{"compound": "Zr2CoSi2", "space_group": "C2/m", "method": "r²SCAN", "shortest Si–neighbor distance in the first coordination shell [angstrom]": 2.255, "maximum first-shell Si–neighbour separation r_max [angstrom]": 2.892}
{"compound": "zinc-blende AlAs", "space_group": "F-43m, #216", "system": "+1.5% biaxial strain in the (110) plane", "method": "r²SCAN", "remark": "without LO-TO splitting", "highest-frequency Γ mode without LO–TO splitting [cm⁻¹]": 352, "experimental value": "unstrained AlAs (zinc blende, F-43m): highest zone-centre phonon = 363 cm⁻¹ (Raman)"}
{"compound": "La2Y2O4TeSe", "space_group": "Amm2", "system": "+2% biaxial strain in the (001) plane", "method": "r²SCAN", "average volume per atom [Å³/atom]": 20.6}
{"compound": "Ba2Ca4Sr3Mg3", "space_group": "C2/m", "method": "SG4", "near-Fermi-level density of states (DOS, window half-width ≈ 0.4 eV) [states/eV per atom]": 1.119, "excess enthalpy over a mechanical mixture of P4/mmm Ba2SrMg and P4/mmm Ca2SrMg [meV atom⁻¹]": 5.648}
{"compound": "CaIn2O4", "space_group": "P21/m, #11", "method": "MACE-MPA-0 (machine-learned potential)", "bulk modulus [GPa]": 89}
{"compound": "kesterite-type Cu2Se4SnZn", "method": "r²SCAN", "minimum optical phonon frequency ω_min at the Γ point (imaginary modes negative) [cm⁻¹]": 60.95}
{"compound": "V2Ni2PtPd", "space_group": "Pmm2", "system": "-0.5% biaxial strain in the (100) plane", "method": "GGA-PBEsol", "minimum optical phonon frequency ω_min at the Γ point (imaginary modes negative) [cm⁻¹]": 80.74}
{"compound": "BaCoF6", "space_group": "R-3m, #166", "method": "r²SCAN", "minimum optical phonon frequency ω_min at the Γ point (imaginary modes negative) [cm⁻¹]": -37.66}